DFT results

Compound  Symmetry  System  Functional  Remark  Result  experiment
Ni6GeTe2  I4mm  Se_Te defect (8-fold site), 1 in every 8 substituted  DFT-r2SCAN  -  density of electronic states g(E) within roughly 0.4 eV on either side of the Fermi level 0.646 states/eV per atom  -
SrCa11  P4/mmm  -  r2SCAN-L  -  density of electronic states g(E) within roughly 0.4 eV on either side of the Fermi level 1.152 states/eV per atom  -
Rh8Al7Sb  Fd-3m  far pair  DFT-r2SCAN  -  density of electronic states g(E) within roughly 0.4 eV on either side of the Fermi level 0.519 states/eV per atom; pair interaction energy (negative = attractive) -0.136 eV  -
Zr3Sn  Pm-3m  As_Sn defect, 1 in every 8 substituted  DFT-r2SCAN  -  density of electronic states g(E) within roughly 0.4 eV on either side of the Fermi level 1.058 states/eV per atom  -
La5GaAl2  I4/mcm  Sn_Al defect, 1 in every 8 substituted  DFT-r2SCAN  doubtful: the cells may differ in a second way, such as a distortion that only some of them made, so their differences needn't come from the stated change  density of electronic states g(E) within roughly 0.4 eV on either side of the Fermi level 0.920 states/eV per atom  -
trirutile WV2O6  -  Mn_V defect, 1 in every 8 substituted  DFT-PBEsol  -  density of electronic states g(E) within roughly 0.4 eV on either side of the Fermi level 0.529 states/eV per atom; spin polarization around the Fermi energy 45.09 %; total spin magnetic moment of the cell 16.87 μ_B; maximum atom-resolved spin moment 3.589 μ_B  -
tellurium (Te)  Pm-3m  -  SOGGA  -  density of electronic states g(E) within roughly 0.4 eV on either side of the Fermi level 0.567 states/eV per atom  -
Fe3Ge  Pm-3m  -  r2SCAN+rVV10  -  density of electronic states g(E) within roughly 0.4 eV on either side of the Fermi level 0.453 states/eV per atom; spin polarization around the Fermi energy -3.55 %; maximum atom-resolved spin moment 2.726 μ_B  ordered moment = 2.2 μB (for Fe, by magnetisation measurements)